Simulation summary

Formula  Space group  System  Functional  Remark  Volume [Å³/atom]  measured
Ce₂O₃ (dicerium trioxide)  P-3m1  -4.5% (11-20) biaxial strain  DFT-PBEsol  -  14.1  unstrained Ce2O3 (P321): volume = 15.80 Å³/atom (diffraction)
MoV2C  Cmcm  -  rev-vdW-DF2  -  11.2  -
C₅H₃I₂N  Fmm2  -  HSE06+D3  -  17.1  volume = 16.30 Å³/atom (148 K, diffraction)
Ti2MoGe6  C222  -0.5% biaxial strain in the (001) plane  DFT-r2SCAN  -  15.3  -
Cr₄IrCoSi₂  P-4m2  -  DFT-r2SCAN  doubtful  12.4  -
NbIr₂Co  Ama2  -  rMS-RPBEl  -  13.8  -
Mg₂Hg₂S₃Te  Pmmm  -  SevenNet-l3i5 (machine-learned potential)  -  22.4  -
NaScW2O8  P-3m1  -  PET-OMAD-S (machine-learned potential)  -  15.8  -
Ge₃Si₈C  P3m1  -  DFT-PBEsol  -  19.0  -
RePtSe2Te2  P-3m1  -  DFT (LDA)  doubtful  21.4  -
Zr₂MnIn  P4/mmm  at 7.5 GPa  DFT-r2SCAN  -  19.2  -
LaInCaTe₃  Cmcm  -  DFT-HSE06  -  40.4  -
Cd4MgHgSe4Te2  Pmm2  at 3 GPa  PET-OMat-S (machine-learned potential)  -  29.7  -
B2 neptunium monotelluride  -  -  MACE-MPA-0 (machine-learned potential)  -  26.5  -
C₂H₈N₂  P2₁/c  at 4 GPa  r²SCAN+D4  -  5.8  C2H8N2 (P21/c) at ambient pressure: volume = 7.48 Å³/atom (296 K, diffraction)
Ba2CaS3  P-3m1  -  DFT-r2SCAN  -  29.6  -
In3Ga2NAs4  Cm  -  DFT-r2SCAN  -  23.2  -
RbBrCl₂  R-3m  +2% (0001) biaxial strain  DFT-r2SCAN  -  31.6  -
TiMn₂Ga₅  I4/mmm  -  PET-OMat-S (machine-learned potential)  -  14.6  -
CdAl₂O₄ (cadmium aluminum oxide)  P2₁/m  +2% (001) biaxial strain  PET-MAD-S 1.6 (machine-learned potential)  -  10.6  -
Cd₆S₅Se  P31m  -  Stillinger-Weber (force field)  -  25.3  -
Mn6ZnSiN2  P4/mmm  -  MACE-MPA-0 (machine-learned potential)  -  10.8  -
Ti5C4N  Immm  +0.75% biaxial strain in the (010) plane  MACE-MPA-0 (machine-learned potential)  -  10.2  -
Mg₂GaN  R-3m  -  DFT-PBEsol  -  15.4  -